orthorhombic Rb₂Nb₃W₃O₁₄F₄ (Pmm2, orthorhombic) by optB86b-vdW → volume 14.7 Å^3/atom
hexagonal W₇Se₆S₈ (P-62c, hexagonal) by r2SCAN+rVV10 → volume 20.0 Å^3/atom
BiSn3Te2 (P-3m1) by r2SCAN+rVV10 → volume 32.8 Å^3/atom
orthorhombic BaCaZnTe₃ (barium calcium zinc telluride) (Pnma, orthorhombic) by r²SCAN → volume 33.9 Å^3/atom
monoclinic CuMg₂Se₆ (copper magnesium selenide) (P2₁/c, monoclinic) by r2SCAN+rVV10 → volume 21.4 Å^3/atom
tetragonal BeCdSi₂P₄ (I-4, tetragonal) by HSE06 → volume 18.9 Å^3/atom
Li2Sc3Mg2Ni4Zn3Sb7 (I-4m2) by HSE06 → volume 19.5 Å^3/atom
monoclinic PbHgS₂ (lead mercury sulfide) (C2/m, monoclinic) by PBEsol → volume 23.9 Å^3/atom
Sc3VB8 (P6/mmm) by r²SCAN → volume 9.4 Å^3/atom
orthorhombic LiHo₂O₃ (lithium holmium oxide) (Immm, orthorhombic) by r²SCAN → volume 11.5 Å^3/atom
LaNdAl2O6 (R32) by r²SCAN → volume 10.8 Å^3/atom
rhombohedral Ge₂TeSe (R3m, rhombohedral) by HSE06 → volume 25.6 Å^3/atom
monoclinic Nd₂Be₂O₅ (neodymium beryllium oxide) (C2/c, monoclinic) by r²SCAN → volume 11.0 Å^3/atom
α-quartz silicon dioxide (P3₂21, trigonal) by HSE06 → volume 13.0 Å^3/atom; vs measured: volume 12.56 Å³/atom (diffraction)
cubic beryllium chloride (Pa-3, cubic) by PBE0 → volume 24.1 Å^3/atom; vs measured: BeCl2 (Ibam): volume 22.58 Å³/atom (diffraction)
hexagonal NaCuSn₂Te₂Se (P6₃mc, hexagonal) by HSEsol → volume 26.8 Å^3/atom